fluorite calcium difluoride, (001) biaxial strain, ε = -1% by HSE06 => theoretical smallest direct gap 9.806 eV; vs measured: unstrained CaF2 (Fm-3m): smallest direct gap 12.1 eV (far-UV reflectance)